DFT results

Li2PbGeSe4 (space group I-42m, #121)
functional: PET-OMat-S (machine-learned potential)
volume: 24.6 Å³ per atom

MgCd2Se2Te (space group Cmc21, #36)
functional: PET-OMat-S (machine-learned potential)
volume: 30.8 Å³ per atom

Ca2PdO4 (space group Cmmm, #65)
functional: DFT-PBEsol
volume: 14.1 Å³ per atom

Co2NiCdN (space group P4/mmm)
functional: r2SCAN-L
volume: 11.4 Å³ per atom

chalcopyrite copper gallium disulfide (space group I-42d, #122), -2% uniaxial strain parallel to [110]
functional: hybrid DFT (HSE06)
volume: 18.8 Å³ per atom
observed: unstrained CuGaS2 (I-42d): volume 18.75 Å³/atom (diffraction)

Sc6Ga2O (space group Fm-3m, #225)
functional: DFT-PBEsol
volume: 18.1 Å³ per atom

BaSrF2 (space group R-3m), -1.5% biaxial strain in the (0001) plane
functional: BLYP
volume: 29.0 Å³ per atom

BaZnTe2O7 (space group Ama2), at 2.5 GPa
functional: DFT-PBEsol
volume: 13.7 Å³ per atom
observed: BaZnTe2O7 (Ama2) at ambient pressure: volume 14.12 Å³/atom (296 K, diffraction)

Ni4Au (space group C2/m, #12)
functional: BEEF-vdW
volume: 12.9 Å³ per atom

BeMgGeTe4 (space group I-4)
functional: PET-MAD-S 1.6 (machine-learned potential)
volume: 30.4 Å³ per atom

Y3Au2In (space group P4/mmm, #123), +1% (100) biaxial strain
functional: PET-OMat-S (machine-learned potential)
volume: 24.8 Å³ per atom

chalcopyrite copper aluminium diselenide
functional: hybrid DFT (HSE06)
volume: 21.9 Å³ per atom
observed: volume 21.54 Å³/atom (diffraction)

Ta4GeC2P (space group P-6m2)
functional: LAK
volume: 14.1 Å³ per atom

ordered In0.5Ga0.5Y2Sb3 (space group Cm, #8)
functional: DFT-PBEsol
volume: 33.6 Å³ per atom

Al3As2N (space group Cmc21, #36)
functional: DFT (r2SCAN)
volume: 17.6 Å³ per atom

Zr2AuC (space group R-3m)
functional: DFT-PBEsol
volume: 16.6 Å³ per atom